## NaGe3P3 (Pmc21), on the r2SCAN structure
HISS results
calculated band gap: 2.04 eV
measured: band gap 2.06 eV (powder, diffuse reflectance)

## VAgRb₂S₄ (Fddd), on the r2SCAN+rVV10 structure
LC-ωPBE results
calculated band gap: 7.08 eV

## Rb2TeI6 (Fm-3m), on the r2SCAN+rVV10 structure
B3LYP results
calculated band gap: 2.11 eV
measured: Rb2TeI6 (P4/mnc): optical gap 1.43 eV (optical)

## yttrium gallium garnet (Y₃Ga₅O₁₂), on the r2SCAN structure
G₀W₀@HSE06 results
calculated band gap: 6.51 eV
measured: optical gap 5.93 eV (8 K, host exciton peak)

## ZnNa₂Ge₂S₆ (Cc), on the r2SCAN structure
QSGW with the vertex results
calculated band gap: 4.50 eV
measured: band gap 3.25 eV

## tetragonal AuCsCl₃ perovskite
vdW-DF3-opt2 results
calculated band gap: 0.44 eV

## rhombohedral perovskite cesium germanium trichloride, on the r2SCAN+rVV10 structure
G₀W₀@HSE06 results
calculated band gap: 3.53 eV

## Cd₂SrSb₂ (P-3m1), on the r2SCAN+rVV10 structure
r2SCANh results
calculated band gap: 0.80 eV